DFT results

Formula, Symmetry, Theory, Result, lab value
As2O3, Fdd2, HSE06, calculated smallest direct gap 4.68 eV, "As2O3 (monoclinic, P21/c): band gap 4.0 eV"
SiF4, I-43m, r²SCAN, formation energy -3.38 eV per atom, -
K3AcO3, Pm-3m, HSE06, calculated smallest direct gap 2.47 eV, -
K2Cu3(AsO4)3, I-4, r²SCAN, formation energy -1.23 eV per atom, -
KCu2TaSe4, Ama2, HSE06, magnetic moment 0.00 μB/atom, -
GaPO4, F-43m, PBE, volume 19.2 Å³/atom, "GaPO4 (P3121): volume 12.60 Å³/atom (173 K, diffraction)"
KAuO2, Pmmm, r²SCAN, volume 15.9 Å³/atom, volume 15.75 Å³/atom (diffraction)
(NH4)2NaVF6, Fm-3m, r²SCAN, formation energy -1.70 eV per atom, -
ScMnBi2, P-3m1, r²SCAN, formation energy -0.39 eV per atom, -
elpasolite K2NaAlF6, -, PBE0, calculated smallest direct gap 10.06 eV; ρ 2.96 g/cc; energy relative to the most stable decomposition products -36 meV per atom, "density 2.99 g/cm³ (elpasolite, measured specific gravity)"
Tl2CuBeF6, P-1, r²SCAN, ρ 6.40 g/cc; cohesive energy of the solid 4.09 eV per atom, -
ZnMnPt2O6, Cmmm, r²SCAN, formation energy -1.09 eV per atom, -
BaSi2, P63/mmc, r²SCAN, magnetic moment 0.00 μB/atom, -
GdZnGa, P-6m2, PBE, site magnetic moment (max.) 7.10 μ_B; magnetic polarization J 1.38 T; absolute value of the spin polarization at EF 9 %; energy gain of the FM state over the most stable alternative spin configuration 21 meV per magnetic atom, -
wolframite-type GaNbO4, -, HSE06, calculated energy band gap 4.67 eV, -
CsPrCdTe3, Cmcm, r2SCAN+rVV10, elastic shear modulus 13 GPa; E 31 GPa, -
BaNb2O6, Amm2, r²SCAN, volume 14.4 Å³/atom, BaNb2O6 (P21/c): volume 13.86 Å³/atom (diffraction)
TiNb3Re4C2, P4mm, r²SCAN, incompressibility 287 GPa, -
NiFe2WN4, I-42m, r²SCAN, r²SCAN-calculated μ_0M_s 0.00 T, -
hexagonal NiSe, -, r²SCAN, elastic shear modulus 42 GPa; E 110 GPa, -
RbNiF4, P-62m, r2SCAN+U, ρ 4.10 g/cc; energy relative to the most stable decomposition products 61 meV per atom, -
Ca2CuUO6, P2/m, r2SCAN+U, volume 12.3 Å³/atom, -
CdB2O4, I-4, HSE06, calculated energy band gap 5.51 eV, -
calcite-type CrBO3, -, PBEsol+U+V (U and V by linear response), Eg (PBEsol+U+V) 3.31 eV, -